Calculations on Sc5Hf3N8 (R-3m) (rich: N) with r²SCAN yield a surface energy of the easiest face's energetically favored termination at the upper limit of the N chemical potential of 1.53 J m-2 and a Φ (lowest-energy face, lowest-energy termination, N-rich limit) of 1.94 eV.

With HSEsol, we obtain for Cs12Hg12InSb11Se36 (Cm) a calculated E_gap of 1.72 eV.

With HSE, we obtain for Lu3AlO6 (R-3) a heat of formation of -3.53 eV atom⁻¹.

Calculations on Cs2SnSe3 (C2/m) with an optimally tuned hybrid with spin-orbit coupling yield a calculated E_gap of 3.71 eV.

Calculations on Fe5Pt3 (Cmmm) with r²SCAN yield a volumetric mass density of 13.22 g/cm3, an energy relative to competing phases of 32 meV per atom, an atomisation energy per atom of 5.29 eV atom⁻¹ and a density of states at the Fermi level of 0.55 per eV per atom.

Calculations on Cu6Al5 (Cmmm) with r²SCAN yield an RMS Fermi velocity vF,rms of 10.30 10⁵ m/s, a plasma frequency ωp along a of 6.88 eV, an unscreened plasma frequency along b of 5.91 eV and a plasma energy along the c direction of 5.89 eV.

Calculations on CaGa2I6 (P4_2/m) with r2SCAN+rVV10 yield a volumetric mass density of 4.07 g/cm3 and an atomisation energy per atom of 2.83 eV atom⁻¹.

Calculations on a neutral vacancy on the N sublattice in SrTiN2 (P4/nmm) with r²SCAN yield a ΔM_tot per vacancy of 0.00 μ_B.

With r²SCAN, we obtain for Zn4B6O13 (I-43m) a cell volume per atom of 9.0 A^3/atom. Experiment gives it a volume of 9.08 Å³/atom (300 K, diffraction).

With r2SCAN+rVV10, we obtain for V4SiSe4S4 (F-43m) (spin polarisation off) a heat of formation of -0.85 eV atom⁻¹.

Calculations on LaSnO (P4/nmm) with r2SCAN+rVV10 yield a modulus of rigidity of 35 GPa and an E of 90 GPa.

With r²SCAN, we obtain for ZrSnSe4 (P2/m) a magnetic moment of 0.00 μB/atom.

Calculations on the (011) surface of CaLaCu4 (Imm2) with r²SCAN yield a specific surface energy of 0.80 J m-2.

Calculations on U3Ni3Bi4 (I-43d) with r²SCAN yield a volumetric mass density of 12.76 g/cm3, an energy relative to competing phases of -36 meV per atom and an atomisation energy per atom of 4.30 eV atom⁻¹.

With r²SCAN, we obtain for the (100) surface of Ta4Fe4Si7 (I4/mmm) a specific surface energy of 2.11 J m-2.

Calculations on In4Se3S2 (C2/m) with HSEsol yield a cell volume per atom of 24.0 A^3/atom.

With r2SCAN+rVV10, we obtain for chalcopyrite CuAlTe2 a degree of elongation of the equilibrium particle shape of 1.178, an equilibrium morphology flatness of 1, a Wulff area ratio A_{hkl}/A_total for the dominant form of 44 %, an average surface energy γ_avg of the Wulff particle of 0.55 J m-2, a formation energy of a 5-nanometer particle of -0.276 eV atom⁻¹ and a sphericity of the equilibrium crystal shape of 0.93.

Calculations on Be7Sn8GeAs16 (I-4) with r2SCANh yield a cell volume per atom of 22.7 A^3/atom.

Calculations on U2Pt2In (P4/mbm) with r²SCAN (remark: the magnetic order is undecided) yield a magnetic moment of 0.00 μB/atom.

With derived from a search for surface states (r2SCAN), we obtain for BaPb(BO3)2 (R-3) (remark: may differ on a face or cut of like energy) a fraction of the bulk semilocal band gap retained at the surface of 71 %.

With r²SCAN, we obtain for the (001) surface of Ti8CN2 (C2/m) a specific surface energy of 1.92 J m-2.

Calculations on a substitutional P impurity at the S site in Bi2O2(SO4) (C2/c) with r2SCAN, against HSE06's band edges yield an EA − EV of 0.57 eV and a distance of the deepest charge transition level from the closer band edge of 0.57 eV.

With r²SCAN, we obtain for the (110) surface of L21 Ni2ZrAl (spin polarisation off) a specific surface energy of 1.76 J m-2.

Calculations on Li2Sc3Pt3 (P6_3/mcm) with r²SCAN yield a volumetric mass density of 8.54 g/cm3, an energy relative to competing phases of 29 meV per atom, an atomisation energy per atom of 5.01 eV atom⁻¹ and a density of states at the Fermi level of 0.52 per eV per atom.

With r2SCAN, with a core hole, we obtain for Zn4V2O9 (P21) (element: O) a mean O 1s core-level binding energy from core-hole calculations of 528.55 eV and a site-to-site spread in O 1s binding energy (max − min) of 0.87 eV.

With r2SCAN+rVV10, we obtain for the (100) surface of paracostibite CoSbS (spin polarisation off) a specific surface energy of 1.34 J m-2.

Calculations on interstitial C in monoclinic HfO2 (P21/c) with r2SCAN, against HSE06's band edges yield a donor depth below Ec of 2.16 eV and a distance of the deepest charge transition level from the closer band edge of 2.39 eV.

Calculations on B2S2O9 (C2) with r2SCAN+rVV10 yield a heat of formation of -1.77 eV atom⁻¹.

With GGA-PBEsol, we obtain for Hf2Al3 (Fdd2) a magnetic moment of 0.00 μB/atom.

Calculations on Sr3Sb2O (Cmcm) with r2SCAN+rVV10 yield an incompressibility of 42 GPa.

With r2SCAN+rVV10, we obtain for CrB-type NdGa a degree of elongation of the equilibrium particle shape of 1.04, an equilibrium morphology flatness of 1.31, a Wulff area ratio A_{hkl}/A_total for the dominant form of 43 %, an average surface energy γ_avg of the Wulff particle of 1.05 J m-2, a formation energy of a 5-nanometer particle of -0.474 eV atom⁻¹ and a sphericity of the equilibrium crystal shape of 0.89.

Calculations on KCuTe (P21/m) (no spin) with r2SCAN+rVV10 yield a volumetric mass density of 4.81 g/cm3 and an atomisation energy per atom of 3.13 eV atom⁻¹.